Calculated properties

Ca2RhNbO6 [P21/c], gap: HSE06, wavelength: 589, thickness: 500 | r²SCAN with independent particles and HSE06's gap | electronic permittivity by independent particles 6.25
Cs2 Mn1 O4 [Pnma] | r²SCAN+U (remark: the magnetic order is undecided) | largest atomic moment 0.82 μB | magnetisation 0.08 T | lead of parallel spins over the best other order 0.0 meV per magnetic atom
CsPaSe3 [Pm-3m] | r²SCAN | energy of formation -1.7 eV per atom
F4 Li1 Ti1 [I4_1/a] | r²SCAN | largest atomic moment 0.77 μB | magnetisation 0.20 T | lead of parallel spins over the best other order 2 meV per magnetic atom
B40 Be7 C1 [P1] | r²SCAN | energy of formation -0.1 eV per atom
Cl15 Fe2 Se2 [P-1] | r²SCAN+rVV10 | largest atomic moment 3.71 μB | magnetisation 0.02 T
Li2 O6 Te1 Zr1 [R3] | r²SCAN | volume 11 Å³ per atom [experimental value: volume = 10.69 Å³/atom (diffraction)]
anti-Ruddlesden-Popper Ca4P2O | HSE06 | computed band gap 2.0 eV
Li1 Po1 Tl1 [Pnma] | HSE06 | computed band gap 1.0 eV
Co4 Fe3 O8 Zn1 [R-3m] | r²SCAN | energy of formation -1.2 eV per atom
MnTaO3F [Pc] | r²SCAN+U | net moment 0.0 μB per atom
Fe1 Hf2 Mn1 [P4/mmm] | r²SCAN with spin-orbit coupling, self-consistent | self-consistent anisotropy constant K in r2SCAN 2.99 MJ/m³ | self-consistent anisotropy energy per magnetic atom in r2SCAN 0.610 meV
Ce2 Ir1 Os3 [P6_3/mmc] | PBE | shear modulus 31.9 GPa | Young's modulus 91 GPa
As1 Rh1 Sc1 [P-62m] | r²SCAN | volume 16 Å³ per atom
Sr1 Te2 Th1 [P6_3/mmc] | HSEsol | volume 32 Å³ per atom
Co2 H6 Sr1 [P-31m], double counting: fixed, kelvin: 600 | PBEsol+DMFT at 600 K with a fixed double counting, paramagnetic | paramagnet's gap by DMFT 0.0 eV | mass enhancement by DMFT 1.9 | electronic heat capacity coefficient γ by DMFT, per formula unit 42.5 mJ/(mol K²) | paramagnet's largest lasting local moment along one axis by DMFT 0.6 μB | largest instantaneous local moment along one axis by DMFT 1.46 μB